Computed values

* Al₂Ru (I4/mmm), +1% uniaxial strain along [100]: GGA-PBE unit-cell parameter c 8.444 angstrom, ρ_calc 6.100 g/cm3, average nearest-neighbor distance 2.611 angstrom, shortest Ru nearest-neighbour distance 2.611 angstrom, d_max from Ru to its first coordination shell 3.182 angstrom, mean lateral strain ε_lat -0.274 % [observed: unstrained Al2Ru (Fddd): density 6.206 g/cm³ (X-ray)]
* Hf2GeSiO8 (I-4), +1.5% biaxial strain in the (110) plane: GGA-PBE unit-cell parameter c 10.72 angstrom, ρ_calc 7.786 g/cm3, average nearest-neighbor distance 1.799 angstrom, shortest Ge nearest-neighbour distance 1.790 angstrom, d_max from Ge to its first coordination shell 1.797 angstrom, (110) out-of-plane strain -1.111 %
* Zr5CuPb3 (P63/mcm), -0.5% biaxial strain in the (10-10) plane: GGA-PBE unit-cell parameter c 5.926 angstrom, ρ_calc 9.589 g/cm3, average nearest-neighbor distance 2.857 angstrom, shortest Pb nearest-neighbour distance 2.986 angstrom, d_max from Pb to its first coordination shell 3.709 angstrom, (101̄0) out-of-plane strain 0.320 %
* PtNa₂ (P6₃/mmc), +0.5% biaxial strain in the (10-10) plane: GGA-PBE unit-cell parameter c 6.165 angstrom, ρ_calc 6.140 g/cm3, average nearest-neighbor distance 2.927 angstrom, shortest Pt nearest-neighbour distance 2.849 angstrom, d_max from Pt to its first coordination shell 3.255 angstrom, (101̄0) out-of-plane strain -0.416 %
* MgGePBi (R3m), -0.8% uniaxial strain along [1-100]: GGA-PBE (remark: doubtful: the k-mesh, or the interpolation on it, may be too coarse) unit-cell parameter c 27.94 angstrom, mean lateral strain ε_lat 0.097 %
* RbAlSiO4 (P63), -3% uniaxial strain along [11-20]: GGA-PBE unit-cell parameter c 8.930 angstrom, ρ_calc 3.155 g/cm3, average nearest-neighbor distance 1.854 angstrom, shortest O nearest-neighbour distance 1.635 angstrom, d_max from O to its first coordination shell 1.762 angstrom, mean lateral strain ε_lat 0.565 % [observed: unstrained RbAlSiO4 (Pna21): density 3.14 g/cm³]
* bismuth ferrite (R3c), +2% biaxial strain in the (10-10) plane: LDA unit-cell parameter c 13.32 angstrom, ρ_calc 9.331 g/cm3, average nearest-neighbor distance 1.996 angstrom, shortest O nearest-neighbour distance 1.894 angstrom, d_max from O to its first coordination shell 1.972 angstrom, (101̄0) out-of-plane strain -1.907 % [observed: unstrained BiFeO3 (R3c): density 8.38 g/cm³ (bulk); unstrained BiFeO3 (R3c): a = 5.572, c = 13.835 Å (10 K, diffraction)]
* strontium titanate (R3m), +0.75% biaxial strain in the (11-20) plane: GGA-PBE unit-cell parameter c 6.911 angstrom, ρ_calc 4.884 g/cm3, average nearest-neighbor distance 2.050 angstrom, shortest O nearest-neighbour distance 1.884 angstrom, d_max from O to its first coordination shell 2.104 angstrom, (112̄0) out-of-plane strain -0.376 % [observed: unstrained SrTiO3 (Pm-3m): density 5.123 g/cm³ (298 K)]
* Co₂Fe (R3m), -3% biaxial strain in the (10-10) plane: GGA-PBEsol unit-cell parameter c 10.69 angstrom, ρ_calc 9.043 g/cm3, average nearest-neighbor distance 2.332 angstrom, shortest Fe nearest-neighbour distance 2.207 angstrom, d_max from Fe to its first coordination shell 2.851 angstrom, (101̄0) out-of-plane strain 2.514 %
* InAuSSe (P3m1): PBE+D3(BJ) (remark: doubtful) unit-cell parameter c 6.826 angstrom
* tetragonal lead titanate: GGA-PBEsol (remark: doubtful) unit-cell parameter c 4.257 angstrom, shortest O nearest-neighbour distance 1.763 angstrom [observed: a = 3.904, c = 4.152 Å (tetragonal perovskite, 300 K)]
* TiSnPbSrO₆ (I4̄), +1.5% biaxial strain in the (100) plane: LDA unit-cell parameter c 8.091 angstrom, ρ_calc 7.443 g/cm3, average nearest-neighbor distance 2.081 angstrom, shortest O nearest-neighbour distance 1.940 angstrom, d_max from O to its first coordination shell 2.081 angstrom, (100) out-of-plane strain -1.248 %
* SiCO₄ (Cmmm), at 10 GPa: LDA (remark: doubtful) unit-cell parameter c 2.454 angstrom, average nearest-neighbor distance 1.634 angstrom, shortest O nearest-neighbour distance 1.598 angstrom, d_max from O to its first coordination shell 1.701 angstrom, ΔV/V_0 -5.925 %
* aluminum diboride (P6/mmm), +2.25% biaxial strain in the (10-10) plane: GGA-PBEsol unit-cell parameter c 3.330 angstrom, ρ_calc 3.054 g/cm3, average nearest-neighbor distance 1.951 angstrom, shortest B nearest-neighbour distance 1.730 angstrom, d_max from B to its first coordination shell 1.757 angstrom, (101̄0) out-of-plane strain -0.509 % [observed: unstrained AlB2 (C32, P6/mmm): a = 3.005, c = 3.257 Å; unstrained AlB2 (hexagonal, P6/mmm): density 3.1 g/cm³]
* VTaCN (P31m), +0.75% uniaxial strain along [11-20]: r²SCAN unit-cell parameter c 5.507 angstrom, ρ_calc 10.57 g/cm3, average nearest-neighbor distance 2.142 angstrom, shortest V nearest-neighbour distance 2.110 angstrom, d_max from V to its first coordination shell 2.149 angstrom, mean lateral strain ε_lat -0.157 %
* Ga₂InSb₃ (I4̄m2), -1.2% biaxial strain in the (100) plane: r²SCAN unit-cell parameter c 18.57 angstrom, ρ_calc 5.639 g/cm3, average nearest-neighbor distance 2.678 angstrom, shortest Ga nearest-neighbour distance 2.652 angstrom, d_max from Ga to its first coordination shell 2.673 angstrom, (100) out-of-plane strain 0.766 %